DFT results

crystal & space group & method & volume [Å³ per atom] & measured \\
\hline
α-Ti & P63/mmc & rSCAN & 17.2 & volume 17.64 Å³/atom (diffraction) \\